{"compound": "Mg3Zn2O5", "space_group": "I4/mmm", "system": "+1.8% shear strain between [001] and [100]", "method": "PBEsol", "remark": "without LO-TO splitting", "highest zone-center phonon frequency [cm⁻¹]": 608}
{"compound": "VFeCoSn", "space_group": "F-43m", "method": "SevenNet-l3i5 (machine-learned potential)", "remark": "without LO-TO splitting", "highest zone-center phonon frequency [cm⁻¹]": 219}
{"compound": "ZnBiI", "space_group": "Cmcm", "system": "on the lattice of ZnSbI", "method": "HSE06+D3(BJ)", "remark": "without LO-TO splitting", "highest zone-center phonon frequency [cm⁻¹]": 217}
{"compound": "Ruddlesden-Popper Rb3Cd2Cl7", "method": "optB88-vdW", "remark": "without LO-TO splitting", "highest zone-center phonon frequency [cm⁻¹]": 247}
{"compound": "hexagonal MoN2 (molybdenum dinitride)", "space_group": "P63/mmc, no. 194", "system": "-2.4% uniaxial strain parallel to [11-20]", "method": "r2SCAN", "remark": "without LO-TO splitting", "highest zone-center phonon frequency [cm⁻¹]": 1135}
{"compound": "TlNaAg2Se2", "space_group": "P-3m1", "method": "PBEsol", "remark": "without LO-TO splitting", "highest zone-center phonon frequency [cm⁻¹]": 165}
{"compound": "ScTiS", "space_group": "P4/nmm", "method": "SevenNet-0 (machine-learned potential)", "remark": "without LO-TO splitting", "highest zone-center phonon frequency [cm⁻¹]": 276}
{"compound": "ZrLiSi", "space_group": "P-6m2", "method": "HSE06", "remark": "without LO-TO splitting", "highest zone-center phonon frequency [cm⁻¹]": 565}
{"compound": "monoclinic Mg1 O6 Sr5", "space_group": "C2/m, no. 12", "method": "PET-MAD-S 1.6 (machine-learned potential)", "remark": "without LO-TO splitting", "highest zone-center phonon frequency [cm⁻¹]": 466}
{"compound": "rhombohedral Cd2 S5 Se1 Zn4", "space_group": "R3m, no. 160", "method": "HSE06", "remark": "without LO-TO splitting", "highest zone-center phonon frequency [cm⁻¹]": 340}
{"compound": "α-N", "space_group": "Pa-3", "system": "at 4.5 GPa", "observed": "N2 (Pa-3) at ambient pressure: highest zone-centre phonon 2328 cm⁻¹ (Raman)", "method": "r2SCAN+D3(BJ)", "remark": "without LO-TO splitting", "highest zone-center phonon frequency [cm⁻¹]": 2434}
{"compound": "hexagonal BN (boron nitride)", "space_group": "P-6m2, no. 187", "system": "+0.5% uniaxial strain parallel to [0001]", "observed": "unstrained BN (hexagonal, AA' stacking, P63/mmc): highest zone-centre phonon 1366 cm⁻¹ (Raman spectroscopy)", "method": "rVV10", "remark": "without LO-TO splitting", "highest zone-center phonon frequency [cm⁻¹]": 1329}
{"compound": "rhombohedral LaScO3 (lanthanum scandate)", "space_group": "R3c, no. 161", "method": "r2SCAN", "remark": "without LO-TO splitting", "highest zone-center phonon frequency [cm⁻¹]": 689}
{"compound": "Rb3AgI2", "space_group": "Immm", "method": "PET-MAD-S 1.6 (machine-learned potential)", "remark": "without LO-TO splitting", "highest zone-center phonon frequency [cm⁻¹]": 82}
{"compound": "tetragonal Al2 Hf3 Li1", "space_group": "P4/mmm, no. 123", "method": "HSE06", "remark": "without LO-TO splitting", "highest zone-center phonon frequency [cm⁻¹]": 375}
{"compound": "cubic Co1 Ga1 Hf1 Os1", "space_group": "F-43m, no. 216", "method": "PET-OMat-S (machine-learned potential)", "remark": "without LO-TO splitting", "highest zone-center phonon frequency [cm⁻¹]": 193}
{"compound": "Ti2GaSb3", "space_group": "P-4m2", "method": "PBEsol", "remark": "without LO-TO splitting", "highest zone-center phonon frequency [cm⁻¹]": 260}
{"compound": "In3Al2As2Bi3", "space_group": "Imm2", "method": "PBEsol", "remark": "without LO-TO splitting", "highest zone-center phonon frequency [cm⁻¹]": 306}
{"compound": "orthorhombic Se1 Si1 Zr3", "space_group": "Cmcm, no. 63", "system": "+0.8% (001) biaxial strain", "method": "r2SCAN", "remark": "without LO-TO splitting", "highest zone-center phonon frequency [cm⁻¹]": 349}
{"compound": "Cu2InAlS2Se2", "space_group": "P1", "method": "HISS", "remark": "without LO-TO splitting", "highest zone-center phonon frequency [cm⁻¹]": 435}
{"compound": "cubic In1 Pd3", "space_group": "Pm-3m, no. 221", "method": "SG4", "remark": "without LO-TO splitting", "highest zone-center phonon frequency [cm⁻¹]": 206}
{"compound": "SrCaSb", "space_group": "I4/mmm", "system": "at 2 GPa", "method": "MACE-MPA-0+D3(BJ) (machine-learned potential)", "remark": "without LO-TO splitting", "highest zone-center phonon frequency [cm⁻¹]": 222}
{"compound": "3R-MoS2", "space_group": "R3m", "observed": "MoS2 (P63/mmc): highest zone-centre phonon 470 cm⁻¹ (300 K, infrared reflectivity)", "method": "rVV10", "remark": "without LO-TO splitting", "highest zone-center phonon frequency [cm⁻¹]": 441}
{"compound": "tetragonal In1 Ti3 Zn2", "space_group": "P4/mmm, no. 123", "method": "MACE-MPA-0 (machine-learned potential)", "remark": "without LO-TO splitting", "highest zone-center phonon frequency [cm⁻¹]": 235}